PBE+D3(BJ) gives ZnGaAlO4 (R3m) a CBM effective mass of 0.25 m₀.
DFT (r2SCAN) gives CrMo6WN8 (Pm) (-1% biaxial strain in the (001) plane) a density of states N(E) averaged over approximately EF ± 0.4 eV of 0.423 states/eV per atom.
hybrid DFT (HSE06) predicts that a sheet of Al2Bi2As3Br3 has a computed lowest direct bandgap of 1.549 eV.
PET-OMat-S (machine-learned potential) gives Ga5PAs4 (R3m) an average volume per atom of 23.2 Å³/atom.
HSE03 gives a sheet of GeSb2S4 (remark: doubtful) an electron affinity of 4.81 eV.
DFT-PBE gives Ga16Co7Ti6 (Fm-3m) a unit-cell parameter a of 11.82 Å.
optB88-vdW gives VMoS3Te (Pmn21) (remark: doubtful) a density of states N(E) averaged over approximately EF ± 0.4 eV of 0.510 states/eV per atom.
DFT-PBE predicts that CdSrPCl (Pmm2) (on the lattice of CaCdPCl) has a bulk modulus B0 of 54 GPa.
DFT-PBEsol gives PbTaS2 (P63/mmc) an average volume per atom of 21.2 Å³/atom.
r2SCAN+D3(BJ) predicts that SnCuO2 (P4/nmm) has a density of states N(E) averaged over approximately EF ± 0.2 eV of 0.363 states/eV per atom.
DFT (LDA) gives WZrO5 (Pm) an average volume per atom of 13.1 Å³/atom.
DFT (LDA) gives L12 Cu3Au (Pm-3m) an average volume per atom of 12.4 Å³/atom. As measured, it has a volume of 13.08 Å³/atom (diffraction).
PBE+D3(BJ) predicts that ReMo3S7Se (P3m1) (-2% biaxial strain in the (0001) plane) has a total magnetic moment per atom of 0.00 μB per atom.
PET-MAD-S 1.6 (machine-learned potential) predicts that AlInAsSb (Pmm2) (-1% biaxial strain in the (001) plane) has a frequency of the lowest Γ-point optical mode (negative values denote imaginary frequencies) of 58.82 cm⁻¹.
DFT-PBEsol gives SnMgH3 (Cmcm) (at 8 GPa) an average volume per atom of 10.3 Å³/atom.
rigid-ion Morse (force field) predicts that Zn3Mg2O5 (Cm) has an average volume per atom of 11.8 Å³/atom.
DFT-PBE gives Ta2Cu2P3Cl3 (Amm2) an average volume per atom of 18.2 Å³/atom.
HSEsol predicts that zinc-blende BP (F-43m) has a computed VBM–CBM gap of 1.91 eV. Experimentally, it has a band gap of 2.0 eV (zinc blende).
DFT (r2SCAN) predicts that TaVN2 (P3m1) has a density of states N(E) averaged over approximately EF ± 0.2 eV of 0.337 states/eV per atom and a mean magnitude of the group velocity on the Fermi surface of 2.872 10⁵ m/s.
rev-vdW-DF2 predicts that WSTe (Pm) (+2% biaxial strain in the (001) plane) has an E(ε) − E(0) of 10.44 meV/atom and a mean in-plane stress (negative in compression) of 3.784 GPa.
rev-vdW-DF2 gives GaBAsSb (R3m) a density of states N(E) averaged over approximately EF ± 0.2 eV of 0.384 states/eV per atom.
PBE+U predicts that VMgGeO5 (P-1) has a total magnetic moment per atom of 0.12 μB per atom.
DFT-PBE gives platinum disulfide (PtS2) (Fd-3m) (on the lattice of SnS2) a mean nearest-neighbor separation of 2.448 Å and an average distance from the Pt site to its 6 nearest neighbors of 2.448 Å.
DFT-PBE gives rock-salt potassium chloride (Fm-3m) a unit-cell parameter a of 6.382 Å, a density ρ of 1.905 g/cm3, a mean nearest-neighbor separation of 3.191 Å and a closest interatomic contact involving potassium of 3.191 Å. As measured, it has a = 6.291 Å (rock salt) and a density of 1.99 g/cm³ (sylvite, specific gravity).
DFT-PBEsol predicts that PbSiGe2 (R3m) has a unit-cell parameter a of 4.162 Å, a length of lattice vector c of 20.80 Å, a density ρ of 6.073 g/cm3, a mean nearest-neighbor separation of 2.480 Å, a minimum first-shell coordination distance d_min of Ge of 2.383 Å and a first-shell Ge bond distance (max.) of 2.735 Å.
GFN1-xTB (tight binding) predicts that GeSi2N4 (Pm) (-3.6% biaxial strain in the (100) plane) (remark: doubtful) has a mh* (harmonic average over directions) of 2.401 m₀.
WC gives Ti2NaCP (P4mm) (remark: doubtful: it includes the strain energy of another functional's geometry) an enthalpy of formation of -0.41 eV per atom.
PET-OMat-S (machine-learned potential) predicts that Ti2N2O (Cmc21) (-4.5% uniaxial strain along [100], other dimensions held) has an E(ε) − E(0) of 13.78 meV/atom and a uniaxial tensile stress (negative in compression) of -5.170 GPa.
RPBE gives Pb2ZrHfO6 (P4/mmm) an average volume per atom of 14.8 Å³/atom.
DFT-PBE gives Ti3NbC4 (Pmmm) (+2.4% biaxial strain in the (001) plane) a computed VBM–CBM gap of 0.00 eV.
DFT-PBE gives face-centered cubic palladium (+0.5% uniaxial strain along [111]) an average volume per atom of 15.3 Å³/atom. In the lab, unstrained Pd (Fm-3m) shows a volume of 14.75 Å³/atom (diffraction).
DFT-PBEsol predicts that InCuGdO4 (I4mm) (at 2 GPa) (remark: doubtful) has a density of states N(E) averaged over approximately EF ± 0.2 eV of 0.106 states/eV per atom and a spin polarization ratio near the Fermi energy of 5.17 %.